Simulation summary

Task: estimate the MACE-MPA-0 (machine-learned potential) result for half-Heusler MnPtSb.
Answer: atomic volume 20.4 A^3/atom
In the lab, MnPtSb (F-43m) shows a volume of 19.86 Å³/atom (diffraction).

Task: estimate the PET-OMAD-S (machine-learned potential) result for Li6 O4 Zn1 (space group P42/nmc).
Answer: atomic volume 8.9 A^3/atom

Q: What does PBE give for rutile TiO2 (space group P42/mnm)?
A: The atomic volume is 10.7 A^3/atom.
In experiments on it, the volume is 10.38 Å³/atom (diffraction).

Task: estimate the SevenNet-l3i5 (machine-learned potential) result for F3 Li2 (space group R-3c).
Answer: atomic volume 9.9 A^3/atom

Task: estimate the MACE-MPA-0 (machine-learned potential) result for C1 N1 Nb1 Ti1 (space group Cm).
Answer: atomic volume 10.4 A^3/atom

Q: What does PET-MAD-S 1.6 (machine-learned potential) give for GeSb2Te4 (GST124) (space group I-4m2)?
A: The atomic volume is 31.8 A^3/atom.

Task: estimate the PET-OMat-S (machine-learned potential) result for Cd1 Mn1 Te2 (space group R3m) (remark: not the ground state).
Answer: atomic volume 34.1 A^3/atom

Q: What does PBEsol give for RbLaTa2O7 (space group P4/mmm) (+3% biaxial strain in the (110) plane)?
A: The atomic volume is 15.9 A^3/atom.

Task: estimate the LDA result for WMoS2Te2 (space group P-6m2).
Answer: atomic volume 20.3 A^3/atom

Task: estimate the rev-vdW-DF2 result for HfPdSe4 (space group P2/m).
Answer: atomic volume 22.7 A^3/atom

Q: What does PBE give for C7 Ta5 W2 (space group R-3m) (under 5 GPa)?
A: The atomic volume is 10.8 A^3/atom.

Task: estimate the PET-OMat-S (machine-learned potential) result for TaNbN2 (space group P-6) (-1.6% biaxial strain in the (0001) plane).
Answer: atomic volume 11.4 A^3/atom

Task: estimate the MACE-MPA-0 (machine-learned potential) result for B2 Mn1 Ni1 P2 (space group Pm).
Answer: atomic volume 10.5 A^3/atom

Q: What does PBEsol give for Ge7 Si6 Sn1 (space group C2) (biaxially strained by -1% in the (100) plane)?
A: The atomic volume is 21.8 A^3/atom.

Q: What does PBE give for Al2 Cu1 Pd1 (space group P-3m1)?
A: The atomic volume is 16.3 A^3/atom.

Task: estimate the PBE result for N2 Nb1 Zr1 (space group P4/mmm) (biaxially strained by +0.5% in the (001) plane).
Answer: atomic volume 11.5 A^3/atom